First-principles data

GW (G0W0 from HSE06) gives Mg6GeO8 (#225) (at 3 GPa) a calculated smallest direct gap of 7.678 eV.
r2SCAN meta-GGA gives Cd3Zn2SeTe4 (#119) a calculated smallest direct gap of 1.214 eV.
HISS gives HfSi2C3 (#156) a calculated smallest direct gap of 2.111 eV.
HSE06+D3(BJ) predicts that YInSe3 (#156) has a calculated smallest direct gap of 1.490 eV.
r2SCAN+D3(BJ)-ATM gives SnGe2SiTe8 (P-4) a calculated smallest direct gap of 0.638 eV.
As measured, MgTe (F-43m) has a band gap of 3.6 eV. evGW@r2SCAN predicts that magnesium telluride (MgTe) (#136) has a calculated smallest direct gap of 4.462 eV.
HSE06 hybrid DFT predicts that Na2AgAs (Cmcm) (on the lattice of Na2AgSb) has a calculated smallest direct gap of 1.246 eV.
HSE06 hybrid DFT predicts that Zn5S3SeTe (#44) has a calculated smallest direct gap of 2.189 eV.
WC predicts that BaMgPF (#129) has a calculated smallest direct gap of 1.693 eV.
In experiments on PbHfO3 (perovskite, Pbam), the band gap is 3.4 eV (optical measurement). DFT-LDA predicts that lead hafnium oxide (PbHfO3) (#11) has a calculated smallest direct gap of 2.832 eV.
HSE06 hybrid DFT predicts that BaSrSn2Te4 (P2/m) has a calculated smallest direct gap of 1.689 eV and a hole mass (harmonic mean over directions) of 0.337 m_e.
HSE06 hybrid DFT gives MgZn4SeTe4 (#44) (using the CdZn4SeTe4 cell parameters) a calculated smallest direct gap of 2.237 eV.
DD-RSH-CAM+SOC predicts that bismuth metasilicate (Bi2SiO5) (#36) has a calculated smallest direct gap of 4.674 eV.
HSE06 hybrid DFT gives Mg2CaBN3 (#194) ((0001) plane strained biaxially by -1%) a calculated smallest direct gap of 2.036 eV, an energy relative to the unstrained cell of 1.722 meV/atom and a mean in-plane stress, positive in tension of -1.969 GPa.
HSE03 predicts that RuIn3 (#136) has a calculated smallest direct gap of 0.946 eV.
evGW0@r2SCAN predicts that Rb2H2S (#15) has a calculated smallest direct gap of 5.859 eV.